Computed values

1. holmium cobalt oxide HoCoO3 in Pnma: r²SCAN (remark: 4f moments left out) net spin moment 0.00 μ_B/atom
2. beta-Ga2O3 in C2/m: AMSET without the carriers' screening of phonons (r²SCAN's bands fitted to HSE06's, with spin-orbit coupling) POP share of the total electron scattering rate at 900 K (pure crystal) 98 %, n-type power factor anisotropy at 900 K (AMSET, best-axis peak over worst-axis value at the same doping) 1.0, (S²σ)_max along the best-performing axis (n-type, T = 900 K, AMSET) 2.6 μW/(cm K²), electron conductivity σn at 900 K (10¹⁹ electrons/cm³, AMSET) 25 S/cm, electron mobility at n = 10¹⁹ cm⁻³ and 900 K (AMSET) 16 cm²/Vs
3. manganese iron gallium oxide MnFeGaO4 in Imma: Boltzmann equation in r²SCAN+U coherence fraction κC/κL at 300 K (r2SCAN+U, BTE) 2.89 %, mean fractional phonon linewidth ⟨Γ/ω⟩ at T = 300 K from r²SCAN+U 2.0 %
4. hafnium nickel germanide HfNi3Ge2 in C2/m: r²SCAN (remark: the magnetic order is undecided) net spin moment 0.00 μ_B/atom
5. Al2Si2O7 in P21/c: r²SCAN a-axis lattice thermal conductivity at 300 K (r2SCAN, phonon BTE) 19.22 W/m·K, component of the lattice thermal conductivity tensor along b at 300 K (DFT-r2SCAN, BTE) 18.90 W/m·K, lattice thermal conductivity along the c axis at 300 K (BTE, r2SCAN) 17.83 W/m·K, κ-weighted median phonon MFP (r2SCAN, BTE, 300 K) 112.3 nm, lattice contribution to the thermal conductivity at 300 K (directional average, single isotope per element, r2SCAN + BTE) 19.02 W/m·K, Γ_4ph/Γ_total of heat-carrying phonons at 300 K (r2SCAN, BTE) 6.9 %
6. Y3VO6 in R-3: r²SCAN+U MFP above which phonons contribute half of κL at 300 K from the Boltzmann transport equation with r²SCAN+U 24.3 nm, 4-phonon to total scattering rate ratio τ_4ph⁻¹/τ_tot⁻¹ for heat-carrying modes (phonon BTE, r2SCAN+U, 300 K) 2.6 %
7. Ca2PF in I41/amd: r²SCAN atomic volume 21.1 Å³ per atom
8. Zr2CuAs in P21/m: r²SCAN, with independent particles imaginary part of the film's refractive index at 365 nm 2.23, n_film(365 nm) 3.08
9. VSbO5 in C2/c: r²SCAN+U net spin moment 0.00 μ_B/atom
10. PbGe2I6 in P-31m: HSE06+D3 computed energy band gap 2.58 eV
11. wurtzite InP in P63mc: a calculation of effective masses (r²SCAN on HSE06's structure, without spin-orbit coupling) DOS effective mass of electrons mde 0.09 m₀, valence-band DOS effective mass 1.13 m₀, mean hole effective mass mh* 0.73 m₀, closest approach in energy of the next band to the lowest conduction band in the vicinity of the CBM 0.34 eV, effective electron mass mn* in the direction of lowest mass 0.08 m₀, heaviest principal electron mass 0.10 m₀; vs observed: InP (P63mc): hole mass 0.81 m_e (nanostructure, along c, magneto-photoluminescence up to 29 T), electron mass 0.078 m_e (nanostructure, along c, magneto-photoluminescence up to 29 T)
12. Mg3Te2Se in Cc: r²SCAN+rVV10 a-axis lattice thermal conductivity at 300 K (r2SCAN, phonon BTE) 8.91 W/m·K, component of the lattice thermal conductivity tensor along b at 300 K (DFT-r2SCAN, BTE) 7.84 W/m·K, lattice thermal conductivity along the c axis at 300 K (BTE, r2SCAN) 9.05 W/m·K, κ-weighted median phonon MFP (r2SCAN, BTE, 300 K) 123.3 nm, lattice contribution to the thermal conductivity at 300 K (directional average, single isotope per element, r2SCAN + BTE) 8.91 W/m·K, Γ_4ph/Γ_total of heat-carrying phonons at 300 K (r2SCAN, BTE) 15.2 %